First-principles data

With PBEsol, we obtain for rhombohedral Al₃CuCo₃ (space group R3m) (remark: doubtful) an electronic DOS in a window of about ±0.2 eV centered on the Fermi energy of 0.715 states/eV per atom, a spin polarisation near the Fermi level of -34.87 % and a largest local magnetic moment (spin contribution) of 1.701 Bohr magnetons.
With PBEsol, we obtain for BaYNaTe3 (space group Cmcm) a lowest zone-centre optic mode frequency (negative when imaginary) of 32.63 cm^-1.
Calculations on Pb5HgSe6 (space group C2/m) (-0.75% biaxial strain in the (001) plane) with r2SCAN yield a volume per atom of 28.4 Å³/atom.
With HSE06, we obtain for RbPbAs (space group P63mc) a volume per atom of 35.7 Å³/atom.
Calculations on orthorhombic ZnAg₂Pt₆ (space group Fmmm) ((001) biaxial strain, ε∥ = +3.6%, ε⊥ = 0) with HISS yield an electronic DOS in a window of about ±0.2 eV centered on the Fermi energy of 0.455 states/eV per atom, a strain energy Es of 51.09 meV/atom and a mean in-plane stress (negative in compression) of 13.30 GPa.
With WC, we obtain for orthorhombic MoW (space group Cmm2) (under biaxial strain of +1% in the (001) plane) a volume per atom of 15.8 Å³/atom.
With HSE06, we obtain for rhombohedral CdNaI₃ (space group R3̄) (remark: doubtful) an orientationally averaged effective hole mass (harmonic average) of 0.989 m₀.
Calculations on La2Pt5Si2 (space group P4/mmm) with PET-OMat-S (machine-learned potential) yield an elastic tensor component C44 of 53.27 GPa, a Poisson's ratio (Hill) of 0.401, an aggregate compressional wave velocity VP of 3.537 km/s, a speed of sound (shear waves, polycrystal) of 1.438 km/s and a θD from elastic constants of 182.0 K.
With r2SCAN, we obtain for orthorhombic VW₂HfO₈ (space group C222) (remark: doubtful: a missing or small moment may come from starting with too little spin, or none) an enthalpy of formation of -2.49 eV per atom.
With HSE06+D3, we obtain for C7H9N (space group Fdd2) (at 0.5 GPa) a computed lowest direct band-gap energy E_dir of 5.317 eV.
Calculations on cubic SnFe₃ (space group Pm3̄n) with PBEsol yield an electronic DOS in a window of about ±0.2 eV centered on the Fermi energy of 0.739 states/eV per atom, a spin polarisation near the Fermi level of -29.27 % and a largest local magnetic moment (spin contribution) of 2.404 Bohr magnetons. In the lab, SnFe3 (P63/mmc) shows an ordered moment of 2.27 μB (single crystal, for Fe, 2 K, SQUID saturation magnetisation per Fe).
With PBEsol, we obtain for FePd3Ni4 (space group I4/mmm) a volume per atom of 12.2 Å³/atom.